Calculated properties

Task: estimate the GGA-PBEsol result for P on the S site (P_S) in cubic ZnS (1 of 16 replaced).
Answer: cell parameter a 5.360 Å, average of the 4 shortest interatomic distances from the doping site 2.286 Å and change in average atomic volume 0.100 %

Q: What does GGA-PBE give for Br substituting for Te in Ca3CTe [Pm-3m] (1 in 7)?
A: The cell parameter a is 5.036 Å, the average of the 12 shortest interatomic distances from the doping site is 3.624 Å and the change in average atomic volume is 0.176 %.

Q: What does GGA-PBEsol give for Cl on the Te site (Cl_Te) in BaSeTe [Cc, monoclinic] (dopant: Cl, 25%)?
A: The cell parameter a is 9.923 Å, the lattice parameter b is 5.032 Å, the lattice parameter c is 9.681 Å, the mean dopant–nearest-neighbour distance is 2.784 Å and the change in average atomic volume is -3.753 %.

Task: estimate the GGA-PBE result for ScInAlN3 [P3m1].
Answer: cell parameter a 3.148 Å, lattice parameter c 7.680 Å, density 5.762 g/cm3, average nearest-neighbor distance 2.189 Å and shortest interatomic distance 2.125 Å

Q: What does GGA-PBEsol give for a sheet of MoSTe?
A: The cell parameter a is 3.317 Å, the lattice parameter b is 17.08 Å, the average nearest-neighbor distance is 2.486 Å, the thickness d from the bottommost to the topmost atom is 3.822 Å and the average distance from S to its 3 nearest neighbors is 2.401 Å.

Q: What does GGA-PBEsol give for SnSi2Ge3 [P3m1, trigonal]?
A: The cell parameter a is 4.056 Å and the lattice parameter c is 9.960 Å.

Task: estimate the GGA-PBE result for Te on the P site (Te_P) in TaP [P-6m2, hexagonal] (25% Te-doped, under -1.2% (0001) epitaxial strain).
Answer: cell parameter a 3.281 Å, lattice parameter c 3.538 Å, average of the 6 shortest interatomic distances from the doping site 2.669 Å and change in average atomic volume 5.003 %

Q: What does GGA-PBEsol give for Nb on the Mo site (Nb_Mo) (site 1 of 2) in δ-MoN [P63mc, hexagonal] (1 of 16 replaced)?
A: The cell parameter a is 5.691 Å, the lattice parameter c is 5.631 Å, the average of the 6 shortest interatomic distances from the doping site is 2.182 Å and the change in average atomic volume is 0.427 %.

Q: What does GGA-PBEsol give for h-MnScO3?
A: The cell parameter a is 5.797 Å and the lattice parameter c is 11.16 Å.
Measurements on it find a = 5.826, c = 11.18 Å (hexagonal).

Q: What does PBE+D3(BJ) give for I on the S site (I_S) in VMoS2Se2 [P-6m2, hexagonal] (1 of 8 replaced)?
A: The cell parameter a is 3.230 Å, the lattice parameter c is 12.43 Å, the average of the 3 shortest interatomic distances from the doping site is 2.710 Å and the change in average atomic volume is 4.436 %.

Q: What does GGA-PBE give for Cu4AuY [F-43m, cubic]?
A: The cell parameter a is 7.146 Å.

Q: What does GGA-PBE give for libethenite HCu2PO5?
A: The cell parameter a is 8.138 Å, the lattice parameter b is 8.557 Å and the lattice parameter c is 5.995 Å.
Measurements on it find a = 8.051, b = 8.377, c = 5.88 Å (200 K, diffraction, on the paper's own axes).

Q: What does GGA-PBEsol give for Cr3B4 [Immm]?
A: The cell parameter a is 2.887 Å, the lattice parameter b is 2.923 Å, the lattice parameter c is 12.94 Å, the density is 6.059 g/cm3, the average nearest-neighbor distance is 1.914 Å and the shortest interatomic distance is 1.720 Å.
Experiment gives it a = 2.949, b = 2.992 Å (powder, X-ray diffraction, on the paper's own axes) and a density of 5.8 g/cm³ (orthorhombic, D7b type, calculated from lattice constants).

Q: What does GGA-PBE give for D03 AlFe3?
A: The cell parameter a is 5.736 Å.
Measurements on it find a = 5.78 Å (face-centred cubic).

Task: estimate the GGA-PBEsol result for Sn3PbO8 [Cmmm, orthorhombic].
Answer: cell parameter a 6.815 Å, lattice parameter b 6.835 Å and lattice parameter c 6.531 Å

Q: What does GGA-PBEsol give for Ga on the Si site (Ga_Si) (next to 1 Ge and 3 Si) in GeSi2 [P-3m1, trigonal] (biaxially strained by -1.2% in the (0001) plane ({111} in cubic notation), substituted fraction 1/36)?
A: The cell parameter a is 3.854 Å, the lattice parameter c is 9.605 Å, the average of the 4 shortest interatomic distances from the doping site is 2.374 Å and the change in average atomic volume is 0.215 %.

Task: estimate the GGA-PBEsol result for Pb on the In site (Pb_In) (site 2 of 2) in ordered In0.4Ga0.6As [Cm, monoclinic] (1 of 6 replaced).
Answer: cell parameter a 7.191 Å, lattice parameter b 4.140 Å, lattice parameter c 17.13 Å, average of the 4 shortest interatomic distances from the doping site 2.715 Å and change in average atomic volume 1.514 %

Q: What does GGA-PBEsol give for ordered NiGe0.5Si0.5 [Pmc21, orthorhombic]?
A: The cell parameter a is 3.387 Å, the lattice parameter b is 5.636 Å, the lattice parameter c is 5.218 Å, the density is 7.272 g/cm3, the average nearest-neighbor distance is 2.291 Å and the shortest interatomic distance is 2.266 Å.

Task: estimate the GGA-PBE result for δ-SnAu.
Answer: cell parameter a 4.413 Å and lattice parameter c 5.657 Å
As measured, it has a = 4.323, c = 5.517 Å (δ).

Task: estimate the r²SCAN result for Cs on the K site (Cs_K) in ordered K0.5Rb0.5H [P4/mmm, tetragonal] (1 of 8 replaced).
Answer: cell parameter a 4.164 Å, lattice parameter c 5.888 Å, average of the 6 shortest interatomic distances from the doping site 3.103 Å and change in average atomic volume 2.277 %

Q: What does GGA-PBEsol give for Ge2SiN4 [I-42d, tetragonal]?
A: The cell parameter a is 6.731 Å and the lattice parameter c is 6.613 Å.

Q: What does GGA-PBEsol give for Al2GaInO6 [P-3m1, trigonal]?
A: The cell parameter a is 3.162 Å, the lattice parameter c is 11.82 Å, the density is 5.425 g/cm3, the average nearest-neighbor distance is 1.915 Å and the shortest interatomic distance is 1.826 Å.

Task: estimate the rVV10 result for Ge3Sc6Sb6AsTe20 [P31m].
Answer: cell parameter a 7.365 Å and lattice parameter c 23.78 Å

Task: estimate the GGA-PBE result for Se substituting for As (8-fold site) in CsCu4As3 [P4/mmm] (1 in 12).
Answer: cell parameter a 4.118 Å, lattice parameter c 10.20 Å, average of the 8 shortest interatomic distances from the doping site 2.601 Å and change in average atomic volume 0.638 %

Q: What does GGA-PBEsol give for Cr on the Ni site (Cr_Ni) in Co2NiS4 [I41/amd, tetragonal] (1 of 4 replaced)?
A: The cell parameter a is 6.526 Å, the lattice parameter c is 9.260 Å, the average of the 4 shortest interatomic distances from the doping site is 2.175 Å and the change in average atomic volume is 1.421 %.

Task: estimate the GGA-PBE result for a (111)-oriented film of TiH2 (slab thickness of about 8 Å).
Answer: cell parameter a 3.125 Å and thickness d from the bottommost to the topmost atom 6.870 Å

Task: estimate the r²SCAN result for Sb substituting for S (3-fold site) in a sheet of Bi2S3 (1 in 18).
Answer: cell parameter a 4.025 Å, lattice parameter b 10.61 Å, thickness d from the bottommost to the topmost atom 5.436 Å, average of the 3 shortest interatomic distances from the doping site 3.109 Å and per-atom area change ΔA/A_0 13.89 %

Task: estimate the r²SCAN result for Pd2CaGe2 [I4/mmm, tetragonal].
Answer: cell parameter a 4.308 Å and lattice parameter c 10.12 Å
Experiment gives it a = 4.322, c = 9.967 Å (ThCr2Si2-type tetragonal, 300 K, powder XRD).

Q: What does r²SCAN give for Hg3Cd2Se2Te3 [Cm, monoclinic]?
A: The cell parameter a is 15.04 Å, the lattice parameter b is 4.531 Å and the lattice parameter c is 11.09 Å.

Q: What does GGA-PBE give for S on the Cl site (S_Cl) (next to 2 Li and 4 Na) in MnLi2Na4Cl8 [I4/mmm, tetragonal] (1 of 16 replaced)?
A: The cell parameter a is 7.860 Å, the lattice parameter c is 11.08 Å, the average of the 6 shortest interatomic distances from the doping site is 2.653 Å and the change in average atomic volume is 0.948 %.

Q: What does r²SCAN give for Ga substituting for Zn (site 5 of 5) in CdZn5S3Se3 [P3m1] (20% Ga) (remark: doubtful)?
A: The cell parameter a is 4.036 Å, the lattice parameter c is 19.45 Å and the average of the 4 shortest interatomic distances from the doping site is 2.446 Å.

Q: What does GGA-PBEsol give for Mg6S5Se [P3m1]?
A: The cell parameter a is 4.033 Å and the lattice parameter c is 19.68 Å.